Computed values

* Mg6Si2NF (space group Fm-3m, #225), +0.8% (111) biaxial strain: PBEsol cell volume per atom 15.7 Å³/atom
* Ac2SeTeCl2 (space group P-3m1, #164): HSE06 crystal density 6.878 g/cm³, average nearest-neighbor distance ⟨dNN⟩ 3.105 Å, unit-cell parameter a 5.026 Å, lattice parameter c 8.073 Å, mean bond length between the Cl site and its 3 nearest neighbours 2.905 Å
* MnReB8 (space group P2/m, #10): HSE06 calculated VBM–CBM gap 0.00 eV
* MgZr7 (space group Immm, #71): MACE-MPA-0 (machine-learned potential) (remark: without LO-TO splitting) maximum zone-center phonon frequency (no LO-TO splitting) 183 cm⁻¹
* Ag7Cu (space group P4/mmm, #123), -1% (110) biaxial strain: r²SCAN cell volume per atom 16.5 Å³/atom
* Ta2Nb2Ir5 (space group Immm): PBEsol formation enthalpy -0.53 eV atom⁻¹
* PdPtNi2Si4 (space group P1): optB88-vdW electronic density of states near the Fermi level (within about 0.4 eV) 0.311 states/eV per atom
* CuCN2 (copper(II) cyanamide) (space group R-3m, #166), under uniaxial strain of -3% in the [0001] direction: MACE-MPA-0 (machine-learned potential) strain energy Es 6.290 meV/atom, tension-positive uniaxial stress -6.590 GPa
* Co4N (tetracobalt nitride) (space group Pm-3m, #221), under uniaxial strain of +1% in the [001] direction: PBEsol cell volume per atom 9.9 Å³/atom
* SbNO (space group I212121), -3% uniaxial strain along [001]: r²SCAN cell volume per atom 19.8 Å³/atom
* Ag2BiAsSe4 (space group Imma, #74), at p = 3 GPa: r²SCAN cell volume per atom 22.3 Å³/atom
* SnGeSi6 (space group I-4), +2.4% biaxial strain in the (100) plane: r²SCAN electron band mass 0.27 m_e
* YSi2 (space group Fm-3m): r²SCAN cell volume per atom 24.0 Å³/atom [experimental value: YSi2 (P6/mmm): volume = 17.71 Å³/atom (diffraction)]
* NbPt3S8 (space group P-3m1, #164), +1.2% (0001) biaxial strain: HSE06+D3(BJ) calculated VBM–CBM gap 0.00 eV
* Tl2PbBr4 (space group C2/m, #12), under uniaxial strain of -3.6% in the [100] direction: r²SCAN calculated smallest direct gap 2.378 eV
* Ba3Al2GeSi (space group C2/c, #15): r²SCAN calculated VBM–CBM gap 0.00 eV
* Sb2Te3 (space group P-3m1), +2% uniaxial strain along [1-100]: r2SCAN+D3(BJ) strain energy Es 2.298 meV/atom, tension-positive uniaxial stress 1.126 GPa
* NbW4Mo5 (space group P4/mmm, #123), under uniaxial strain of +2% in the [001] direction: r²SCAN mean transverse normal strain -0.463 %
* Ag12In3Sn (space group P4/mmm): r2SCAN+rVV10 electronic density of states near the Fermi level (within about 0.4 eV) 0.282 states/eV per atom
* Ag3TlZrS4 (space group P-43m, #215), (001) in-plane biaxial strain of +1%, no out-of-plane cell relaxation: r²SCAN hole eff. mass (directional harmonic avg.) 0.830 m_e, strain energy Es 1.245 meV/atom, mean biaxial stress (tension positive) 0.788 GPa
* VRh (space group Cmmm, #65): LDA calculated VBM–CBM gap 0.00 eV
* rock-salt stannous telluride, under uniaxial strain of -2.4% in the [001] direction: HSE12 calculated smallest direct gap 0.194 eV, strain energy Es 10.59 meV/atom, tension-positive uniaxial stress -5.537 GPa [experimental value: unstrained SnTe (Fm-3m): band gap = 0.18 eV]
* PbMg2Se2Te (space group P3m1, #156): r²SCAN unit-cell parameter a 4.108 Å, lattice parameter c 10.34 Å, crystal density 5.949 g/cm³, average nearest-neighbor distance ⟨dNN⟩ 2.853 Å
* CrV3P4 (space group Pm, #6), +2% (001) biaxial strain: r²SCAN cell volume per atom 13.3 Å³/atom
* orthorhombic ZnGeN2 (space group Pna21), +2% uniaxial strain along [001], other dimensions held: mBJ electron band mass 0.24 m_e
* AgNi8In3 (space group R3m, #160), +1% (10-10) biaxial strain: PBEsol electronic density of states near the Fermi level (within about 0.4 eV) 1.103 states/eV per atom, strain energy Es 1.552 meV/atom, mean biaxial stress (tension positive) 1.916 GPa
* MgIn2SiN4 (space group I-42m, #121): HSE06 cell volume per atom 12.9 Å³/atom
* ordered Sc2Si0.5Ge0.5S (space group P2/m, #10): MACE-MPA-0 (machine-learned potential) formation enthalpy -1.30 eV atom⁻¹
* W2CrSe4Te2 (space group P3m1, #156), at p = 4 GPa: r2SCAN+rVV10 unit-cell parameter a 3.305 Å, lattice parameter c 19.78 Å, crystal density 8.795 g/cm³, average nearest-neighbor distance ⟨dNN⟩ 2.543 Å, minimum first-shell distance around W 2.527 Å, longest W–X distance (X = first-shell neighbor) 2.529 Å
* Hf2InP (space group P63/mmc): LDA (remark: doubtful: it includes the strain energy of another functional's geometry) formation enthalpy -0.83 eV atom⁻¹
* Ba2LaCr3O8 (space group P4/mmm, #123): PBE+U net magnetic moment μ 0.00 Bohr magnetons per atom
* GaAl2B2P5 (space group R3m, #160): PET-MAD-S 1.6 (machine-learned potential) formation enthalpy -0.35 eV atom⁻¹